rev-vdW-DF2 predicts that Hf₃Ge₄Si₂ (space group C222) has an atomic volume of 18 Å3/atom.

SCAN predicts that N substituting for O in WO3 (space group Pm-3m) (1 in 24) has a calculated widest band gap in the vicinity of the Fermi level of 0.376 eV and a calculated electronic gap between occupied and empty levels of 0.000 eV. Experiment gives undoped WO3 (γ, monoclinic I) a band gap of 2.6 eV (298 K).

GGA-PBEsol gives the (001) surface of B33 ZrNi (space group Cmcm) (8.0 Å film) a WF of 4.0 eV.

PET-OMat-S (machine-learned potential) predicts that Zr_Nb in Nb₂CP (space group P6₃/mmc) (1 in 16) has a substitution energy of -0.8 eV.

GGA-PBEsol gives Mg₃ZnCd₆In₆ (space group P1) a density of 7.100 g/cc, a mean nearest-neighbour distance of 3.064 Å, a lattice constant a of 5.537 Å, a cell parameter along the b axis of 8.246 Å, a c lattice constant of 8.277 Å and an average distance from Mg to its 12 nearest neighbors of 3.157 Å.

DFT-LDA gives a two-dimensional (2D) nanosheet of InGaSeTe (space group R3m) (1 layer) a calculated smallest direct gap of 0.339 eV.

DFT-LDA predicts that Cu₂GaAlO₄(10-10) surface (space group P-3m1) (12.6 Å film) has a surface energy σ of 1.1 J m-2.

GGA-PBE gives Pb₂Be₂MgS₅(100) surface (space group C2/m) (12.9 Å film) a calculated smallest direct gap of 1.538 eV.

GGA-PBEsol gives the (11-20) surface of VNbN2 (space group P-6m2) (5.7 Å film) a surface energy σ of 3.1 J m-2.

revPBE gives the (110) surface of rock-salt InN (space group Fm-3m) (9.8 Å film) a density of states within about 0.2 eV of the Fermi energy of 0.140 states/eV per atom.

GGA-PBEsol predicts that ZrNb₂CN₂ (space group Immm) (remark: without LO-TO splitting) has a maximum zone-center phonon frequency (no LO-TO splitting) of 674 cm^-1.

MACE-MPA-0+D3(BJ) (machine-learned potential) gives β-tridymite SiO2 (space group P63/mmc) an atomic volume of 17 Å3/atom. In the lab, SiO2 (P63/mmc) shows a volume of 15.23 Å³/atom (diffraction).

r²SCAN gives Br_Se in ordered SnS₁.₅Se₀.₅ (space group Imm2) (1 in 4) a substitution energy of -0.2 eV.

PET-OMat-S (machine-learned potential) gives Zr3WRu2Si3 (space group Amm2) a formation energy from the elements of -0.8 eV atom⁻¹.

PBE+D3(BJ) predicts that a two-dimensional (2D) nanosheet of ordered SnS₀.₂₅Se₁.₇₅ (space group Pm) (1 layer) (remark: doubtful) has a CBM depth below vacuum of 5.2 eV.

GGA-PBE predicts that Cs₂GeCl₆(111) surface (space group Fm-3m) (22.8 Å film) (remark: doubtful: it includes the strain energy of another functional's geometry) has a surface energy σ of 0.0 J m-2.

GGA-PBE gives LuSi₂NbO₈ (space group I-4m2) (remark: doubtful) a m_e* of 2.27 mₑ.

RPBE predicts that Hf2GeSiO8 (space group I-4) has a calculated bandgap energy of 4.7 eV.

PET-OMat-S (machine-learned potential) predicts that Si_Ge (site 1 of 2) in ordered Sn₀.₂₅Ge₀.₇₅Se₂ (space group P-4) (1 in 6) has a substitution energy of -0.5 eV.

GGA-PBE gives SnGe₄C(11-20) surface (space group P3m1) (5.9 Å film) (remark: doubtful) a density of states within about 0.2 eV of the Fermi energy of 0.252 states/eV per atom.

PET-OMat-S (machine-learned potential) gives the (100) surface of TaW (space group Cmmm) (8.0 Å film) a surface energy σ of 3.3 J m-2.

GGA-PBEsol gives MnCoP(010) surface (space group Pnma) (5.1 Å film) (remark: doubtful) a density of states within about 0.2 eV of the Fermi energy of 0.611 states/eV per atom and a spin polarization ratio near the Fermi energy of -9.42 %.

GGA-PBE gives Fe4Co3NiAl8 (space group Pm-3m) an atomic volume of 12 Å3/atom.

PBE0@PBE gives vacancy-ordered double perovskite Cs₂PtBr₆(110) surface (7.5 Å film) a CBM depth below vacuum of 4.2 eV.